We ran mBJ on Mg2SnGeO4 (space group Cm) and found that its calculated E_g^dir is 2.555 eV. When a sheet of WMoTe4 (-2.4% biaxial strain in its plane) is calculated with HSE06@PBE, the calculated E_g^dir is 1.693 eV. We ran HSE06@PBE on In2AlN3 (space group #44) ([001] axis strained by -3.6%, remaining dimensions unchanged) and found that its calculated E_g^dir is 1.780 eV. In the lab, AlSb (F-43m) shows a smallest direct gap of 2.22 eV (zincblende). When aluminium antimonide is calculated with RPBE, the calculated E_g^dir is 1.603 eV. In experiments on MgSiN2 (Pna21), the smallest direct gap is 6.35 eV (film, optical transmittance). We ran HSE06@PBE on magnesium silicon nitride (space group #160) (-3% (0001) biaxial strain) and found that its calculated E_g^dir is 3.132 eV. When InAl3P2As2 (space group #25) ((010)-plane biaxial strain: +3%, cell clamped out of plane) is calculated with GGA-PBEsol, the calculated E_g^dir is 1.143 eV. We ran GGA-PBE on K2As2SnS6 (space group P-3) and found that its calculated E_g^dir is 1.663 eV. In experiments on unstrained BaTiO3 (tetragonal, P4mm), the smallest direct gap is 3.05 eV (single crystal, 298 K, from k^2 extrapolation, optical absorption edge). We ran DFT-LDA on barium titanium oxide (space group #38) ((001)-plane biaxial strain: +1%, cell clamped out of plane) and found that its calculated E_g^dir is 2.895 eV. When MgCd5Se5Te (space group #8) is calculated with GLLB-SC, the calculated E_g^dir is 1.516 eV. When Zr2TiSiO8 (space group #119) (+1% (001) biaxial strain) is calculated with r2SCAN meta-GGA, the calculated E_g^dir is 3.965 eV. When ScInAlN3 (space group #156) is calculated with GW (G0W0 from PBE), the calculated E_g^dir is 3.557 eV. Experimentally, RbCl (Fm-3m) has a band gap of 8.2 eV (NaCl type). When B1 rubidium chloride is calculated with r2SCAN meta-GGA, the calculated E_g^dir is 5.556 eV. When HfGe3O8 (space group #115) (under 12 GPa pressure) is calculated with HSE06@PBE, the calculated E_g^dir is 4.798 eV. When LiBiGe2O6 (space group #123) is calculated with HSE06+D3(BJ), the calculated E_g^dir is 3.389 eV. When Cd4S3Se (space group Amm2) is calculated with HSE06 hybrid DFT, the calculated E_g^dir is 1.794 eV. We ran GGA-PBE on BO2N (space group #25) and found that its calculated E_g^dir is 0.438 eV. When barium aluminum niobate (space group #123) is calculated with r2SCAN meta-GGA, the calculated E_g^dir is 1.112 eV. We ran HSE06 hybrid DFT on a free-standing 2D crystal of caesium sulphide and found that its calculated E_g^dir is 2.346 eV. When unstrained Mg3P2 (Ia-3) is measured, the band gap is 1.6 eV (approximate value). We ran HSE06@PBE on trimagnesium diphosphide (space group #224) ((111)-plane biaxial strain: +1.5%, cell clamped out of plane) and found that its calculated E_g^dir is 1.844 eV. When a free-standing 2D crystal of cadmium(II) iodide is calculated with PW91, the calculated E_g^dir is 2.638 eV. When cubic CsPbBr3 (space group Pm-3m) is calculated with GW (G0W0 from PBE), the calculated E_g^dir is 2.727 eV. Experimentally, unstrained GaN (P63mc) has a band gap of 3.39 eV (300 K). We ran HSE06@PBE on gallium(III) nitride (+1% axial strain in the [1-100] direction) and found that its calculated E_g^dir is 2.863 eV. When TeBr2 (space group P42/mnm) (at 4 GPa) is calculated with HSE06 hybrid DFT, the calculated E_g^dir is 1.382 eV. Experiment gives unstrained InGaO3 (β-Ga2O3 type, C2/m) a band gap of 3.3 eV (approximate). When InGaO3 (space group #161) ([11-20] axis strained by +1.6%, remaining dimensions unchanged) is calculated with GGA-PBEsol, the calculated E_g^dir is 1.635 eV. We ran HSE06@PBE on Mg4H7F (space group #38) (-0.5% axial strain in the [010] direction) and found that its calculated E_g^dir is 5.946 eV. When a free-standing 2D crystal of TiSn2S3Se3 (uniaxially strained by +0.5% along a shortest lattice vector) is calculated with HSE06 hybrid DFT, the calculated E_g^dir is 1.339 eV. When In3GaTeSe3 (space group #8) is calculated with HSE06@PBE, the calculated E_g^dir is 0.877 eV. In experiments on TlI (Cmcm), the band gap is 2.8 eV. When CsCl-type TlI (space group Pm-3m) is calculated with PBE0, the calculated E_g^dir is 2.980 eV. We ran PBE0@PBE on KNaTa2O6 (space group #123) (-1.2% (110) biaxial strain) and found that its calculated E_g^dir is 4.839 eV. When a sheet of TiPtSe4 (on the lattice of SnPtSe4) is calculated with GGA-PBEsol, the calculated E_g^dir is 0.447 eV. When unstrained ZnO (P63mc) is measured, the band gap is 3.2 eV (300 K). When wurtzite ZnO (space group P63mc) (+3.6% shear strain between [0001] and [11-20]) is calculated with GW (G0W0 from PBE), the calculated E_g^dir is 1.598 eV. When ScYO3 (space group #161) is calculated with HSE06 hybrid DFT, the calculated E_g^dir is 6.258 eV.